CuGaI4 [I-4], +1.5% biaxial strain in the (001) plane by PET-OMAD-S (machine-learned potential) → E_strain 0.324 meV per atom, mean in-plane stress σ∥ (positive = tensile) 0.087 GPa
In [I4/mmm] by PBE → total-energy difference E − E_R3̄m -9.56 meV per atom
rhombohedral AgBiSeTe [R3m] by PBE (remark: doubtful: the k-points may have missed a band edge, or a crossing of bands) → electron effective mass m* 0.34 m₀
trigonal VSn₂S₃Se₃ [P3m1], [11̄00] axis strained uniaxially by -3.6% by LDA → density of states within about 0.2 eV of the Fermi energy 0.256 states/eV per atom, spin polarisation of the electronic states near the Fermi level 48.86 %, largest local magnetic moment (spin contribution) 1.024 Bohr magnetons
trigonal In₆SbAs₂P₃ [P31m], ε_biax = +1% in the (0001) plane by PET-MAD-S 1.6 (machine-learned potential) → softest optical mode frequency at q = 0 (negative if unstable) 48.62 cm^-1
sphalerite-type CdSe by LDA → average volume per atom 27.1 A^3/atom; vs measured: CdSe (P63mc): volume = 28.05 Å³/atom (diffraction)
MgZnO2 [Cm] by PBEsol → lattice parameter a 11.71 Å, lattice constant b 3.271 Å, cell parameter along the c axis 5.614 Å, theoretical density 4.262 g/cm^3, average nearest-neighbor distance ⟨dNN⟩ 1.968 Å, cell angle beta (conventional cell) 118.1 deg
Ag3SI [R3] by HSE06@PBE → calculated bandgap 1.31 eV; vs measured: Ag3SI (β, Pm-3m): optical gap = 1.11 eV (298 K, annealed, photoacoustic spectroscopy)
Cd2HgS3 [I-4m2], +2% biaxial strain in the (001) plane by Stillinger-Weber (force field) (remark: without LO-TO splitting) → highest Γ-point phonon frequency 373 cm^-1
AlB2N3 [Cm], +2% uniaxial strain along [001] by GW (G₀W₀@PBE) → calculated lowest direct bandgap 4.779 eV
orthorhombic La₂Au₃Sb [Pmm2], ε_biax = +0.5% in the (001) plane by PBE → calculated bandgap 0.00 eV
tetragonal Li₄Fe₄As₃Bi [P4mm], AFM, alternating (100) planes by PBEsol → average volume per atom 15.3 A^3/atom
monoclinic MgZn₂O₃ [Cm] by PBEsol → calculated bandgap 1.40 eV; vs measured: MgZn2O3 (alloy, P63mc): band gap = 3.99 eV (film, optical transmission)
PbSi5C3Ge3 [P3m1], +2.25% uniaxial strain along [1-100] by GFN1-xTB (tight binding) → calculated bandgap 0.00 eV
trigonal Co₂Cu [P3̄m1] by MACE-MPA-0 (machine-learned potential) → average volume per atom 11.3 A^3/atom
rhombohedral Au₂Bi₂PNCl₂ [R3m], under 1.5 GPa pressure by vdW-DF-C09 → density of states within about 0.2 eV of the Fermi energy 0.311 states/eV per atom
hexagonal Ru₄GeSi [P6̄m2] by r2SCAN → total magnetic moment per atom 0.44 Bohr magnetons per atom
tetragonal Sr₂FeNbO₆ [P4/mmm], ε_biax = +3% in the (110) plane by r2SCAN → total magnetic moment per atom 0.47 Bohr magnetons per atom
rhombohedral NbMoN₂ [R3̄m] by PET-OMat-S (machine-learned potential) → softest optical mode frequency at q = 0 (negative if unstable) -242.2 cm^-1
hexagonal Zn₂Al₂O₅ [P6₃/mmc], under 4 GPa pressure by PBEsol+D3(BJ) → average volume per atom 9.9 A^3/atom
orthorhombic TiZr₂TaSi₄ [Pmm2] by PBE → ΔHf -0.45 eV atom⁻¹
tetragonal NbW₂ [I4/mmm] by PBE → stiffness matrix element C13 167.3 GPa, stiffness matrix element C33 419.6 GPa, stiffness matrix element C44 105.3 GPa, isotropic Poisson ratio (VRH) 0.304, longitudinal sound velocity vl (polycrystalline) 5.173 km s⁻¹, transverse sound velocity vt of the polycrystalline aggregate 2.745 km s⁻¹
W2MoO9 [Cmmm] by PBEsol → ΔHf -2.07 eV atom⁻¹
anatase-type SnO₂ [I4₁/amd] by mBJ (remark: doubtful) → harmonic average of the effective mass of holes over crystal directions 4.133 m₀